First-principles data

compound; space group; case; lab value; theory; remark; atomic volume [A^3/atom]
Mn₂OsSi; Pmmm; -; -; MACE-MPA-0 (machine-learned potential); -; 12.1
CaIr2SiGe; I4mm; +2% biaxial strain in the (100) plane; -; PBEsol; -; 17.5
NaBC; P6₃/mmc; (0001) in-plane biaxial strain of +1.5%; -; TM; -; 9.7
Pb₃SnS₃Se; R3m; -; -; optB88-vdW; -; 27.0
NaMgAuF6; P312; -; -; SevenNet-l3i5 (machine-learned potential); -; 14.1
InPO2S2; P1; -; -; r2SCAN; -; 21.4
AgCu₂Pt; I4̄m2; -; -; EAM (force field); -; 13.6
TiCr₃; Immm; -; -; PBEsol; -; 12.2
Ba₂SrCu₃O₆; C2/m; -; -; MACE-MPA-0 (machine-learned potential); -; 15.0
ErAu₅; F4̄3m; -; -; PBEsol; -; 19.0
anti-ReO3-type Na₃N; -; -; volume 26.37 Å³/atom (293 K, diffraction); MACE-MPA-0 (machine-learned potential); -; 26.9
FeCo₂In₂Ga₂; Fmmm; -; -; PBEsol; doubtful; 14.8
CdSiN₂; I4̄2d; at 6 gigapascals; -; SCAN+rVV10; -; 11.4
Ga₂STe₂; Imm2; -; -; PET-MAD-S 1.6 (machine-learned potential); -; 29.0
HfPdCuIn; F4̄3m; (110) in-plane biaxial strain of +4.5%; -; SevenNet-l3i5 (machine-learned potential); -; 17.8
YSF; P63mc; -; YSF (P63/mmc): volume 19.88 Å³/atom (diffraction); SCAN+rVV10; -; 19.0